First-principles data

Al4BNSb4 (space group R3m) / mBEEF / near-Fermi-level density of states (DOS, window half-width ≈ 0.2 eV) 0.101 states/eV per atom
orthorhombic Ti5Mo3 (space group #65) / r2SCAN / electron-phonon coupling strength λ 0.983 / electronic MFP λe (T = 300 K) 2.007 nm
W2RuCuAl8 (space group P312) / PBEsol (remark: doubtful) / electrical resistivity at 300 K 195.6 μΩ cm
tetragonal BaAlSiF (space group #129) / PET-MAD-S 1.6 (machine-learned potential) / elastic modulus C44 36.75 GPa / Poisson's ratio (Voigt–Reuss–Hill average) 0.245 / isotropic aggregate VP 4.863 km s⁻¹ / aggregate shear-wave velocity VS 2.825 km s⁻¹ / Debye temperature (elastic) 334.3 K
rhombohedral ordered Sr0.5Ca0.5 (space group #166) / PBEsol / atomic volume 46.0 Å^3/atom
orthorhombic TaPt2 (space group #71), applied [100]–[010] shear of +1.2% / HSE06 / theoretical band gap Eg 0.00 eV
rock-salt hafnium nitride, biaxially strained by +1% in the (111) plane / r2SCAN+D3(BJ)-ATM+SOC / atomic volume 11.6 Å^3/atom [measured: unstrained HfN (Fm-3m): volume 11.53 Å³/atom (diffraction)]
Hf2PbC (space group P63/mmc), +1.5% biaxial strain in the (0001) plane, other dimensions held / PET-MAD-S 1.6 (machine-learned potential) / lowest zone-centre optic mode frequency (negative when imaginary) 41.63 cm⁻¹
trigonal TaWMo4 (space group #164) / r2SCAN / theoretical band gap Eg 0.00 eV
cubic Pt7Zn (space group #225) / BEEF-vdW / atomic volume 15.7 Å^3/atom
tetragonal MgSc3Mn2 (space group #123) / PBEsol / B0 70 GPa
2H-SnS2 (space group P-3m1) / LDA / theoretical band gap Eg 1.20 eV [measured: band gap 2.28 eV (single crystal, p-type, halogen-free vapor transport, 5% excess sulfur)]